First-principles data

With DFT (r2SCAN), we obtain for the zirconium tungsten nitride Zr2WN4 [No. 176] a calculated smallest valence-to-conduction band separation at the same k-point of 0.25 eV.

With DFT (r2SCAN), we obtain for the lanthanum tungsten nitride La3WN5 [No. 130] (no spin) a calculated smallest valence-to-conduction band separation at the same k-point of 1.39 eV.

Calculations on the iridium tungsten oxide Ir2WO6 [No. 136] with hybrid DFT (HSE06) yield a calculated smallest valence-to-conduction band separation at the same k-point of 0.74 eV, a calculated SOC-corrected band gap of 0.53 eV, a mass density of 11.29 g/cm³ and a formation energy ΔEcp relative to the most competing phases of 88 meV per atom.

Calculations on OsVO4 [I41md] with r²SCAN+U yield a calculated smallest valence-to-conduction band separation at the same k-point of 0.48 eV.

Calculations on calcium metasilicate [No. 11] with hybrid DFT (HSE06) yield a calculated smallest valence-to-conduction band separation at the same k-point of 6.59 eV.

Calculations on the cesium palladium oxide Cs3PdO2 [No. 136] with hybrid DFT (HSE06) yield a calculated smallest valence-to-conduction band separation at the same k-point of 1.73 eV.

With HSEsol, we obtain for the cesium rubidium niobium selenide Cs2RbNbSe4 [No. 36] a calculated smallest valence-to-conduction band separation at the same k-point of 2.81 eV, a calculated SOC-corrected band gap of 2.77 eV, a mass density of 4.12 g/cm³ and a formation energy ΔEcp relative to the most competing phases of 39 meV per atom.

Calculations on nickel aluminate [No. 91] with DFT (r2SCAN) yield a calculated smallest valence-to-conduction band separation at the same k-point of 3.05 eV.

Calculations on tetragonal YNbO4 [I41/a] with hybrid DFT (HSE06) yield a calculated smallest valence-to-conduction band separation at the same k-point of 5.64 eV and a calculated SOC-corrected band gap of 5.46 eV. In the lab, YNbO4 (C2/c) shows an optical gap of 4.4 eV (luminescence excitation spectrum) and a band gap of 4.1 eV.

Calculations on the yttrium molybdenum oxide Y2MoO6 [No. 13] (no spin) with DFT (r2SCAN) yield a calculated smallest valence-to-conduction band separation at the same k-point of 2.85 eV.

With hybrid DFT (HSE06), we obtain for the manganese iron sulfide Mn5Fe2S8 [No. 3] a calculated smallest valence-to-conduction band separation at the same k-point of 2.05 eV.

With r²SCAN+rVV10, we obtain for AlSiNSeF2 [No. 9] a calculated smallest valence-to-conduction band separation at the same k-point of 2.98 eV.

Calculations on the lanthanum iron fluoride LaFeF6 [No. 12] with r²SCAN+U yield a calculated smallest valence-to-conduction band separation at the same k-point of 4.00 eV.

Calculations on rutile-type zirconia with hybrid DFT (HSE06) yield a calculated smallest valence-to-conduction band separation at the same k-point of 5.24 eV. Measurements on ZrO2 (monoclinic, P21/c) find a smallest direct gap of 5.3 eV (electron energy loss spectroscopy).

With hybrid DFT (HSE06), we obtain for bismuth uranate [No. 29] a calculated smallest valence-to-conduction band separation at the same k-point of 3.44 eV.

With r²SCAN+U, we obtain for MoBO3 [No. 167] a calculated smallest valence-to-conduction band separation at the same k-point of 3.82 eV.

With DFT (r2SCAN), we obtain for the calcium titanium arsenide Ca4TiAs4 [No. 15] a calculated smallest valence-to-conduction band separation at the same k-point of 0.45 eV.

Calculations on MgB12H9 [C2] with r²SCANh yield a calculated smallest valence-to-conduction band separation at the same k-point of 4.29 eV, a mass density of 1.04 g/cm³ and a formation energy ΔEcp relative to the most competing phases of -6 meV per atom.

Calculations on GdBrCl [No. 186] with hybrid DFT (HSE06) yield a calculated smallest valence-to-conduction band separation at the same k-point of 1.93 eV.

With hybrid DFT (HSE06), we obtain for LiK3Ge2Si2 [No. 62] a calculated smallest valence-to-conduction band separation at the same k-point of 1.78 eV and a calculated SOC-corrected band gap of 1.78 eV.

With hybrid DFT (HSE06), we obtain for Y2CaPo4 [No. 63] a calculated smallest valence-to-conduction band separation at the same k-point of 1.29 eV.

With hybrid DFT (HSE06), we obtain for the lithium manganese oxide Li2MnO2 [No. 122] a calculated smallest valence-to-conduction band separation at the same k-point of 3.58 eV, a mass density of 3.10 g/cm³ and a formation energy ΔEcp relative to the most competing phases of 124 meV per atom.

With hybrid DFT (HSE06), we obtain for ilmenite sodium bismuthate [No. 148] a calculated smallest valence-to-conduction band separation at the same k-point of 2.73 eV and a calculated SOC-corrected band gap of 2.66 eV. Measurements on it find a band gap of 2.62 eV.

Calculations on Mg2Al4Se7S [R3m] with hybrid DFT (HSE06) yield a calculated smallest valence-to-conduction band separation at the same k-point of 2.11 eV and a calculated SOC-corrected band gap of 1.97 eV.